VFeP in P6$_{3}$/mmc; r²SCAN; bulk modulus 246 GPa
TiSi$_{2}$O$_{6}$ in P$\bar{3}$1m; r²SCAN; volume 8.6 Å³ per atom
Cd$_{5}$ZnSe$_{2}$Te$_{4}$ in P3m1; vdW-DF-C09; volume 30.9 Å³ per atom
In$_{3}$AlAsSb$_{3}$ in Pm; SOGGA (remark: without LO-TO splitting); highest zone-center phonon frequency 312 cm⁻¹
Zr4Au in I4/mmm; EAM (force field); shear modulus (Hill average) 25.41 GPa; Young's modulus (Hill average) 70.36 GPa; elastic constant C11 148.0 GPa; elastic constant C12 61.04 GPa; elastic constant C13 94.32 GPa; elastic constant C33 119.4 GPa
Ti$_{3}$S$_{3}$Se$_{2}$Te in R3, pressure: 1 GPa; r2SCAN+D3(BJ); density of states within about 0.2 eV of the Fermi level 0.258 states/eV per atom
InAsS in P2$_{1}$/m; DFT-LDA; formation energy -0.40 eV per atom
LiNbO3-type ZnSnO$_{3}$ in R3c, under biaxial strain of +3% in the (11$\bar{2}$0) plane, other dimensions fixed; r²SCAN; theoretical smallest direct gap 1.526 eV [measured: unstrained ZnSnO3 (R3c): band gap = 3.4 eV]
TiPdP in P-62m; GGA-PBEsol; bulk modulus 188 GPa
Pb3S2Br2 in C2/m; r²SCAN; lattice constant a 13.98 Å; lattice constant b 4.229 Å; lattice constant c 8.041 Å; density 6.018 g/cm³; mean distance to the nearest neighbour 2.873 Å; β of the conventional cell 100.9 °
BaSrBeAs2 in Cmc21; HSE; lowest optical phonon at the zone centre (negative if imaginary) 48.91 cm⁻¹
WCu$_{2}$Al in P4/mmm; GGA-PBEsol; bulk modulus 189 GPa
Sc4CSeS2 in P2/m; r²SCAN; density 4.042 g/cm³; mean distance to the nearest neighbour 2.462 Å; lattice constant a 6.297 Å; lattice constant b 3.597 Å; lattice constant c 6.428 Å; β of the conventional cell 109.1 °
Rb2KTeH in P4/mmm; DD-PBE0; theoretical smallest direct gap 4.338 eV
TaMoRuPt in Ama2; r²SCAN; density of states within about 0.2 eV of the Fermi level 0.870 states/eV per atom
NaPbSeCl in R3m; DFT-LDA; volume 25.3 Å³ per atom
ZrZnSi in P$\bar{6}$m2; RPA@r2SCAN; formation energy -0.51 eV per atom
AgGaSi$_{5}$ in P4/mmm; N12; volume 15.7 Å³ per atom
Sn$_{4}$SSe$_{2}$Te in C2/m; r²SCAN (remark: without LO-TO splitting); highest zone-center phonon frequency 166 cm⁻¹
NiSnF6 in R-3; HSE; theoretical band gap 5.37 eV
BaMgCd in P$\bar{6}$m2; HSE; lowest optical phonon at the zone centre (negative if imaginary) 74.75 cm⁻¹
CdSiO$_{3}$ in Ibam; HSE; theoretical band gap 4.28 eV [measured: CdSiO3 (P21/c): band gap = 5.1 eV (powder, 10 K, synchrotron UV-VUV luminescence excitation edge)]
YRu$_{2}$AlSi in I4mm; AM05; formation energy -0.65 eV per atom
BaMgTe$_{2}$ in R$\bar{3}$m; HSE; theoretical band gap 2.09 eV